First-principles data

With HSE, we obtain for SbCl3 (space group Pnma) a calculated direct gap Eg^dir of 4.60 eV. With HSE, we obtain for cubic Cs2RbTlF6 (space group Fm-3m) a calculated direct gap Eg^dir of 6.12 eV. Calculations on rhombohedral BeCO3 (space group R-3c) with HSE yield a calculated direct gap Eg^dir of 6.88 eV, a crystallographic density Dx of 3.22 g cm⁻³ and a formation energy with respect to competing phases of 314 meV atom⁻¹. Calculations on half-Heusler NaMgP (space group F-43m) with HSE yield a calculated direct gap Eg^dir of 2.38 eV. With r2SCAN+rVV10, we obtain for Pb2SnCl6 (space group P212121) a calculated direct gap Eg^dir of 3.75 eV. With HSE, we obtain for trigonal NaAcS2 (space group P3m1) a calculated direct gap Eg^dir of 3.78 eV. With r²SCAN, we obtain for antifluorite Na2S a calculated direct gap Eg^dir of 3.09 eV. Calculations on zincblende InP with r2SCAN+rVV10 yield a calculated direct gap Eg^dir of 1.06 eV. Experiment gives InP (F-43m) a band gap of 1.35 eV (cubic (-43m)). With HSE, we obtain for orthorhombic BaCuScSe3 (space group Cmcm) a calculated direct gap Eg^dir of 1.75 eV. With HSE, we obtain for CsZnPO4 (space group Pnma) a calculated direct gap Eg^dir of 6.11 eV. With HSE, we obtain for hexagonal LiSrSb (space group P63/mmc) a calculated direct gap Eg^dir of 1.80 eV. With HSE, we obtain for Cs2BaF4 (space group I-42d) a calculated direct gap Eg^dir of 8.24 eV. Calculations on AgBiSe2 (space group Fdd2) with HSE yield a calculated direct gap Eg^dir of 0.89 eV. With HSE, we obtain for SiP2OF2 (space group P1) a calculated direct gap Eg^dir of 1.54 eV. With HSE, we obtain for rhombohedral TlAgSb2Te4 (space group R-3m) a calculated direct gap Eg^dir of 0.60 eV. With HSE, we obtain for Ca2YH2F5 (space group P3m1) a calculated direct gap Eg^dir of 3.71 eV. With HSE, we obtain for rocksalt BaO (space group Fm-3m) a calculated direct gap Eg^dir of 3.30 eV and a crystallographic density Dx of 6.02 g cm⁻³. As measured, it has a smallest direct gap of 3.98 eV (NaCl type, single crystal, 2 K, direct gap at X point) and a density of 5.992 g/cm³. With HSE, we obtain for orthorhombic Ag2Te (space group Cmcm) (without spin polarization) a calculated direct gap Eg^dir of 1.21 eV and a crystallographic density Dx of 6.70 g cm⁻³. As measured, Ag2Te (hessite, P21/c) has a density of 8.405 g/cm³ (X-ray density). With HSE, we obtain for cubic Mg3SbCl3 (space group Pm-3m) a calculated direct gap Eg^dir of 2.58 eV. With HSE, we obtain for orthorhombic Pb2InNbO6 (space group Amm2) a calculated direct gap Eg^dir of 4.02 eV and a crystallographic density Dx of 8.18 g cm⁻³. Calculations on I-Cu2WSe4 with HSE yield a calculated direct gap Eg^dir of 2.28 eV. With r2SCAN+rVV10, we obtain for monoclinic KPdTlP2 (space group P21/m) a calculated direct gap Eg^dir of 0.75 eV. With HSE, we obtain for tetragonal Tl4SiO4 (space group I41/a) a calculated direct gap Eg^dir of 3.50 eV and a crystallographic density Dx of 6.74 g cm⁻³. Calculations on alpha-GeTe (space group R3m) with r2SCAN+rVV10 yield a calculated direct gap Eg^dir of 0.72 eV. With HSE06+D3, we obtain for rhombohedral SnP2S6 (space group R3) a calculated direct gap Eg^dir of 2.44 eV, a crystallographic density Dx of 3.20 g cm⁻³ and a formation energy with respect to competing phases of -45 meV atom⁻¹. With HSE, we obtain for tetragonal AgInGeSe4 (space group I-4) a calculated direct gap Eg^dir of 2.01 eV. With HSE, we obtain for rhombohedral Rb2K2CdP2 (space group R-3m) a calculated direct gap Eg^dir of 1.52 eV. With HSE, we obtain for rhombohedral Cs2Cd(SeO3)2 (space group R-3m) a calculated direct gap Eg^dir of 5.40 eV, a crystallographic density Dx of 5.00 g cm⁻³ and a formation energy with respect to competing phases of 0 meV atom⁻¹. With HSE, we obtain for LaAg2AlS4 (space group I-42m) a calculated direct gap Eg^dir of 1.52 eV. With HSE, we obtain for CsYZnSe3 (space group Cmcm) a calculated direct gap Eg^dir of 3.13 eV. Experimentally, it has a band gap of 2.29 eV (orthorhombic, single crystal, (001) face). Calculations on tetragonal Ag2HgI4 (space group I-42m) with HSE yield a calculated direct gap Eg^dir of 2.09 eV. Experimentally, Ag2HgI4 (I-4) has a band gap of 2.45 eV (nanostructure, diffuse reflectance). With HSE, we obtain for YSc3(BO3)4 (space group R32) a calculated direct gap Eg^dir of 6.82 eV.